Computed values

Within MS-B86bl, Ba₂MnH₇ [Cm] (on the lattice of Ba2ReH7) is found to have a calculated band gap of 1.4 eV.

Within PBEsol, Cr3IrN [Pm-3m] is found to have a calculated band gap of 0.0 eV.

Experimentally, LaNiO3 (R-3c) has a band gap of 0 eV (a metal, no gap). LaNiO₃ [Imma] was studied in PBEsol, where its calculated band gap equals 0.0 eV.

Within r²SCANh, Mg₃Nb₂O₈ [R-3m] is found to have a calculated band gap of 5.9 eV.

NaLiBe2Sb2 [P-3m1] was studied in evGW0@r²SCAN, where its calculated band gap equals 1.6 eV.

Measurements on WB2 (P63/mmc) find a band gap of 0 eV (metallic, no gap). Within HSE06, AlB2-type WB2 [P6/mmm] is found to have a calculated band gap of 0.0 eV.

MgPt2In [Cmcm] was studied in r2SCAN, where its calculated band gap equals 0.0 eV.

Al₄SeS₃Cl₄ [P1] was studied in HSE06+D3, where its calculated band gap equals 4.9 eV.